Calculated properties

1. TaMoCo6 (space group P4/mmm): EAM (force field) volume 12 Å³ per atom
2. Sn2Ge2SeS2Te (space group Pm, No. 6), uniaxial [001] strain of +1.6%, laterally clamped: PBE0@PBE calculated band gap 1.3 eV
3. Sr2TiSnO6 (space group I4/m, No. 87), uniaxial [001] strain of +1.5%, laterally clamped: LDA calculated band gap 2.9 eV
4. ScYAl2O6 (space group P-3m1, No. 164), -3% isotropic strain within the (0001) plane: GLLB-SC hole mass (harmonic mean over directions) 1.558 m_e
5. Mg2Cu2SiGeO8 (space group Imm2, No. 44): GGA-PBE calculated band gap 0.6 eV
6. 1T-SnSe2: LDA volume 24 Å³ per atom [expt.: volume 25.73 Å³/atom (diffraction)]
7. alpha-Si3N4 (space group P31c, No. 159), +2.4% biaxial strain parallel to (0001), zero out-of-plane strain: LDA mean in-plane stress, positive in tension 12.62 GPa
8. Si4CGe3 (space group Amm2, No. 38): GGA-PBE volume 19 Å³ per atom
9. Ti2InN MAX phase: LDA density of states within about 0.2 eV of the Fermi level 0.541 states/eV per atom
10. AgAs3 (space group Pm-3m, No. 221): GGA-PBE (remark: doubtful: the cell is unstable against strain in DFT) elastic constant C11 57.81 GPa, elastic constant C12 87.96 GPa, elastic constant C44 -15.55 GPa
11. Cr2ZrTiN4 (space group Pmm2, No. 25), uniaxial [010] strain of +1.5%, laterally clamped: GGA-PBEsol calculated band gap 0.0 eV
12. LiAgS2 (space group Pnnm, No. 58), uniaxial strain ∥ [001]: -0.75%: GGA-PBEsol energy relative to the unstrained cell 0.229 meV/atom, uniaxial stress, positive in tension -0.504 GPa
13. PdCu5 (space group C2/m), +1.6% biaxial strain in the (010) plane: GGA-PBE longest distance from Pd to its first shell of neighbours 2.687 Å, strain normal to the (010) plane -1.417 %
14. BiScO3 (space group R3c): GGA-PBEsol formation energy -2.4 eV per atom
15. LaSnPb2 (space group P4/mmm, No. 123): GGA-PBE lattice constant a 4.922 Å, lattice constant c 4.938 Å, density 9.328 g/cm³, mean distance to the nearest neighbour 3.480 Å
16. ZrPtS2Se2, 2D sheet: TPSS (remark: doubtful) electron affinity 4.8 eV
17. florenskyite (TiFeP): GGA-PBE formation energy -1.1 eV per atom
18. Ta4Ru2C3N3 (space group P-62m), on the lattice of Ta4Nb2C3N3: GGA-PBEsol mean distance to the nearest neighbour 2.208 Å, mean distance from the Ru site to its 6 nearest neighbours 2.292 Å
19. VWSi4 (space group Cmmm, No. 65), uniaxial strain ∥ [100]: -0.5%: GGA-PBEsol density of states within about 0.2 eV of the Fermi level 0.325 states/eV per atom, energy relative to the unstrained cell 0.472 meV/atom, uniaxial stress, positive in tension -2.230 GPa
20. BiGaS2Te (space group Imm2, No. 44): LDA hole mass (harmonic mean over directions) 1.308 m_e
21. Sr2Co5B4 (space group Fmmm, No. 69): GGA-PBE largest spin moment on one atom 0.000 μB
22. Nb3VSe6 (space group P6322, No. 182), uniaxial strain ∥ [1-100]: +0.75%: PET-OMat-S (machine-learned potential) energy relative to the unstrained cell 0.438 meV/atom, uniaxial stress, positive in tension 0.938 GPa
23. K4CaCo3F12 (space group P-1): PBE+U calculated gap between filled and empty bands at the mesh's k-points, which can be wider than the band gap (0 if under 0.1 eV) 3.28 eV
24. Hf3ZrN2 (space group Amm2, No. 38), uniaxial strain ∥ [001]: +2.4%: GGA-PBEsol calculated band gap 0.0 eV
25. SiSn (space group P3m1): r²SCAN density 4.491 g/cm³, mean distance to the nearest neighbour 2.541 Å, lattice constant a 4.234 Å, lattice constant c 13.98 Å, mean distance from the Sn site to its 4 nearest neighbours 2.632 Å
26. AgCuAl2 (space group P-6m2, No. 187), -0.5% isotropic strain within the (0001) plane: GGA-PBEsol density of states within about 0.2 eV of the Fermi level 0.244 states/eV per atom, energy relative to the unstrained cell 0.475 meV/atom, mean in-plane stress, positive in tension -1.127 GPa
27. ζ′-Au5Sn, +1.5% biaxial strain parallel to (0001), zero out-of-plane strain: PET-OMat-S (machine-learned potential) energy relative to the unstrained cell 5.739 meV/atom, mean in-plane stress, positive in tension 3.111 GPa
28. wurtzite CdTe (space group P63mc, No. 186): PET-OMAD-S+D3(BJ) (machine-learned potential) volume 33 Å³ per atom [expt.: CdTe (F-43m): volume 34.01 Å³/atom (diffraction)]
29. Ta6CN2 (space group P312), -1.2% uniaxial strain along [0001]: LAK density of states within about 0.2 eV of the Fermi level 0.264 states/eV per atom
30. Sr2Cu3O4Br2 (space group I4/mmm, No. 139): GGA-PBEsol spin polarisation near the Fermi level 10.01 %, largest spin moment on one atom 0.456 μB
31. In3Ga2AlP6 (space group P3m1, No. 156): GGA-PBEsol (remark: without LO-TO splitting) highest zone-center phonon frequency 432 cm⁻¹
32. 413 MAX phase Ti4AlN3, +2% isotropic strain within the (0001) plane: PET-OMAD-S+D3(BJ) (machine-learned potential) volume 11 Å³ per atom [expt.: unstrained Ti4AlN3 (P63/mmc): volume 11.33 Å³/atom (diffraction)]